{"compound": "cubic Gd3InN (gadolinium indium nitride)", "space_group": "Pm-3m, cubic", "method": "r2SCAN", "volume [Å³ per atom]": 23.2, "measured": "volume = 23.00 Å³/atom (diffraction)"}
{"compound": "trigonal Ge3TeSe2", "space_group": "P3m1, trigonal", "method": "HSE06+D3", "volume [Å³ per atom]": 24.5}
{"compound": "RuAl6", "space_group": "Cmcm", "method": "r2SCAN", "volume [Å³ per atom]": 15.5}
{"compound": "Heusler alloy Ru2TiGe", "method": "r2SCAN", "volume [Å³ per atom]": 13.8}
{"compound": "tetragonal HfTiRe intermetallic", "space_group": "P4/nmm, tetragonal", "method": "r2SCAN", "volume [Å³ per atom]": 17.7}
{"compound": "monoclinic HfNF", "space_group": "P2_1/c, monoclinic", "method": "HSE06", "volume [Å³ per atom]": 12.5}
{"compound": "monoclinic C6H4SBr2", "space_group": "P2_1/c, monoclinic", "method": "r2SCAN+rVV10", "volume [Å³ per atom]": 13.9, "measured": "volume = 14.62 Å³/atom (173 K, diffraction)"}
{"compound": "monoclinic La7Ti8RuSb8O48", "space_group": "C2, monoclinic", "method": "r2SCANh", "volume [Å³ per atom]": 13.2}
{"compound": "tetragonal AgZnGaTe3 (silver zinc gallium telluride)", "space_group": "I-42d, tetragonal", "method": "r2SCAN+rVV10", "volume [Å³ per atom]": 29.5}
{"compound": "monoclinic Ca2Pt2Si (calcium platinum silicide)", "space_group": "C2/c, monoclinic", "method": "r2SCAN+rVV10", "volume [Å³ per atom]": 20.4}
{"compound": "rhombohedral Ca8Pt7CF48", "space_group": "R-3, rhombohedral", "method": "r2SCAN0", "volume [Å³ per atom]": 14.2}
{"compound": "orthorhombic Y2Zr3Ge4 (yttrium zirconium germanide)", "space_group": "Pnma, orthorhombic", "method": "LDA", "volume [Å³ per atom]": 19.9}
{"compound": "triclinic Bi24ReTe23Se24", "space_group": "P1, triclinic", "method": "r2SCAN+rVV10", "volume [Å³ per atom]": 31.6}
{"compound": "triclinic Ca4Sn4O11 (calcium tin oxide)", "space_group": "P1, triclinic", "method": "r2SCAN", "volume [Å³ per atom]": 13.2}
{"compound": "tetragonal Ba5Y8Zn4O21 (barium yttrium zinc oxide)", "space_group": "I4/m, tetragonal", "method": "r2SCAN", "volume [Å³ per atom]": 14.2}
{"compound": "hexagonal TbLu intermetallic", "space_group": "P-6m2, hexagonal", "method": "r2SCAN", "volume [Å³ per atom]": 31.3}